Simulation summary

Measurements on KNbO3 (orthorhombic perovskite, Amm2) find a formation enthalpy of -2.769 eV/atom (powder, 298 K, oxide melt solution calorimetry with thermochemical cycle). r²SCANh gives cubic perovskite potassium niobium oxide a ΔH$_f$ of -2.77 eV/atom.

DFT (PBEsol) gives Au$_2$TiAl [#225] a ΔH$_f$ of -0.48 eV/atom.

hybrid DFT (HSE06) predicts that ZnBeTe$_2$ [#122] has a theoretical min. direct gap of 2.83 eV.

the study of a defect (r²SCAN, against HSE06's band edges) gives As replacing Te (As$_\text{Te}$) in SnGe$_4$Te$_4$Se [#160] a ΔH$_f$ of the defect at E$_F$ = E$_{VBM}$ + E$_g$/2 in its most favorable growth limit of 0.18 eV.

r²SCAN, harmonic predicts that cubic TiS2 [Fd-3m] has a minimum optical phonon frequency at q = 0 (r2SCAN, imaginary given as negative) of -59 cm-1, a highest Γ-point phonon frequency without LO-TO splitting (r2SCAN) of 382 cm-1, a r2SCAN minimum phonon frequency ω$_{min}$ over cell-doubling modes (< 0 if imaginary) of 45 cm-1, a r2SCAN imaginary soft-mode frequency (most negative value, 0 if none) of -59 cm-1 and a maximum phonon frequency (r2SCAN) of 394 cm-1.

r²SCAN+rVV10 gives the (01-12) surface of GaAlO3 [R32] a surface energy per unit area of 1.95 J/m².

Experiment gives AgGaSe2 (I-42d) a band gap of 1.83 eV. hybrid DFT (HSE06) predicts that chalcopyrite AgGaSe2 [I-42d] has a theoretical energy band gap of 1.40 eV.

r²SCAN+rVV10 gives beta-CdP2 [P43212] a net magnetization of 0.00 Bohr magnetons per atom.

DFT (r2SCAN) gives Mg$_5$Pd [#189] an equilibrium crystal shape (ECS) elongation of 1.2, a flatness of the equilibrium crystal shape of 1, a Wulff area fraction of the main facet family of 41 %, a Wulff-shape surface energy Σγ_hkl A$_{hkl}$/ΣA_hkl of 0.80 J/m², a formation energy E$_f$ of 5 nm NPs of -0.105 eV/atom and a sphericity of the Wulff shape of 0.96.

hybrid DFT (HSE06) gives GaSiO3 [C2/c] a theoretical energy band gap of 4.25 eV.

DFT (PBEsol) gives Hf4TaN4 [I4/m] an atomic volume of 12.3 Å³/atom.

DFT (PBEsol) gives a neutral O vacancy defect (Vac$_\text{O}$) in LiLa$_2$RuO$_6$ [#14] (oxygen-rich environment) an E$_{form}$ of 3.76 eV.

r²SCAN+rVV10 gives HfTiInN(10$\bar{1}$0) [#164] a surface energy per unit area of 1.75 J/m².

r²SCAN+rVV10 predicts that SrGdBi [#129] has a γ (most stable face and termination) of 0.47 J/m² and a WF of the most easily formed facet in its most stable termination of 2.25 eV.

DFT (r2SCAN) predicts that CoAl$_{15}$Sn$_8$O$_{32}$ [#1] has a shear modulus μ of 29 GPa and an elastic modulus of 74 GPa.

revTPSS predicts that Mg$_4$Ni [#87] has a ΔH$_f$ of -0.02 eV/atom.

r²SCAN+rVV10 predicts that CdSiAsP [Cc] has a net magnetization of 0.00 Bohr magnetons per atom.

DFT (r2SCAN) predicts that YSc2O4 [Pm] has a shear modulus μ of 95 GPa and an elastic modulus of 240 GPa.

DFT (r2SCAN) predicts that Sn$_3$SiO$_5$ [#4] has a ΔH$_f$ of -1.85 eV/atom.

QSGW predicts that Sb$_2$AsS$_2$ [#12] has a lowest direct quasiparticle bandgap at the QSGW level of 0.98 eV.

DFT (PBEsol) predicts that the (121) surface of IrZn4 [I4/m] has a surface energy per unit area of 1.24 J/m².

DFT (r2SCAN) gives Lu$_2$NiAg [#225] an atomic volume of 20.0 Å³/atom.

RPBE predicts that Sc$_2$CoAgSn$_2$(10$\bar{1}$) [#11] (slab: large) has an adsorption energy of atomic oxygen at the GGA-RPBE level of -2.255 eV, an adsorption energy of OOH calculated with the RPBE functional of 1.76 eV and a RPBE adsorption energy of O relative to that of OOH of -4.02 eV.

DFT (PBEsol) predicts that Hf3NiGe3 [C2/m] has a density ρ of 11.62 g/cm³, a decomposition energy ΔE$_d$ (compound minus competing phases) of 1 meV per atom and a total DOS at the Fermi energy of 0.45 per eV per atom.

r²SCAN+rVV10 predicts that Mg$_7$Tl$_5$ [#12] has a net magnetization of 0.00 Bohr magnetons per atom.

DFT (r2SCAN) predicts that InSiSe$_3$ [#162] has an atomic volume of 26.2 Å³/atom.

DFT (r2SCAN) predicts that AuTl$_2$Sn$_3$ [#8] has a net magnetization of 0.00 Bohr magnetons per atom.

RPBE gives SrPd$_6$Ga$_4$(20$\bar{2}$1) [#187] an adsorption energy of atomic oxygen at the GGA-RPBE level of 0.01 eV, an adsorption energy of CO calculated with the RPBE functional of -1.14 eV and a RPBE adsorption energy of O relative to that of CO of 1.153 eV.

DFT (r2SCAN) predicts that KNaTeO3 [P-3] has a density ρ of 3.68 g/cm³, a decomposition energy ΔE$_d$ (compound minus competing phases) of 42 meV per atom and a cohesive energy E$_c$ of 3.71 eV/atom.

DFT (r2SCAN) gives FeHf$_{15}$N$_8$ [#44] an atomic volume of 15.1 Å³/atom.

DFT (r2SCAN) gives fergusonite thulium niobate a density ρ of 7.61 g/cm³ and a decomposition energy ΔE$_d$ (compound minus competing phases) of -105 meV per atom.

DFT (r2SCAN) gives LaPd$_2$O$_4$(211) [#88] a r2SCAN-calculated energy of nondissociative adsorption of H$_2$ of -0.72 eV.